Calculated properties

According to DFT (PBE), Ba4PbSn5O15 (space group P4/mmm) (+2% biaxial strain in the (001) plane, other dimensions held) has a mean in-plane stress, positive in tension of 5.768 GPa.

According to DFT (PBEsol), AlGa3N4 (space group P3m1) (under uniaxial strain of -1.6% in the [0001] direction) has a lattice constant a of 3.174 Å, a lattice constant c of 10.12 Å, a density of 5.497 g/cm³, a mean distance to the nearest neighbour of 1.919 Å, a shortest distance from Ga to its first shell of neighbours of 1.933 Å and a longest distance from Ga to its first shell of neighbours of 1.945 Å.

According to PET-OMat-S (machine-learned potential), Si (space group C2/m) (remark: without LO-TO splitting) has a highest zone-center phonon of 522 cm-1. Experiment gives Si (Fd-3m) a highest zone-centre phonon of 521 cm⁻¹ (at room temperature, by Raman spectroscopy).

According to WC, CdMg3O4 (space group Pm-3m) (under biaxial strain of +1% in the (110) plane) has a volume of 10.9 Å³/atom.